Calculated properties

β-Si3N4 in P63/m, -1.5% biaxial strain in the (0001) plane by GGA-PBE -> theoretical bandgap energy 3.99 eV [observed: unstrained Si3N4 (amorphous): band gap = 5.0 eV (approximate value)]
Cd6S3Se2Te in No. 8, uniaxially strained by -0.5% along [100] by PBEsol+D3(BJ) -> theoretical bandgap energy 0.39 eV
GeAsSe, 2D sheet by r²SCAN -> theoretical bandgap energy 2.22 eV
ordered GeS0.5Se0.5 in No. 31 by HSE06@PBE -> theoretical bandgap energy 1.58 eV [observed: GeS0.5Se0.5 (alloy, Pnma): band gap = 1.28 eV (optical absorption)]
Na3BN2 in No. 14, (100)-plane biaxial strain: +0.8% by r²SCAN -> theoretical bandgap energy 2.21 eV
RuNbO4 in No. 14 by AM05 -> theoretical bandgap energy 0.00 eV
NaHHf2O5 in Cm by r²SCAN+D3(BJ) -> theoretical bandgap energy 3.49 eV
AlBN2 in No. 8, (001)-plane biaxial strain: +1% by PW91 -> theoretical bandgap energy 2.34 eV
ordered ScIn0.5Ga0.5O3 in No. 146, (0001)-plane biaxial strain: +0.5% by GGA-PBEsol -> theoretical bandgap energy 3.19 eV
ordered Mg0.5Zn0.5O in No. 166 by GGA-PBEsol -> theoretical bandgap energy 2.40 eV [observed: Mg0.5Zn0.5O (alloy): band gap = 4.5 eV (film, metastable solid solution)]
ScBiAl2O6 in No. 146, uniaxially strained by -0.8% along [0001] by PBE0 (remark: doubtful: the step to a band edge, which was taken from another method's bands, may not hold here) -> theoretical bandgap energy 4.93 eV
In2Al3As5 in C2, +2% biaxial strain in the (001) plane, other dimensions held by r²SCAN -> theoretical bandgap energy 0.99 eV
Sr3CaNb2O9 in No. 164 by LDA -> theoretical bandgap energy 2.77 eV
WSeTe, 2D sheet by HSE06@PBE -> theoretical bandgap energy 1.76 eV
ordered In0.5Ga0.5As0.5P0.5 in No. 8, (010)-plane biaxial strain: -1% by GGA-PBEsol -> theoretical bandgap energy 0.21 eV
BiIn3PAs3 in Amm2 by LDA -> theoretical bandgap energy 0.00 eV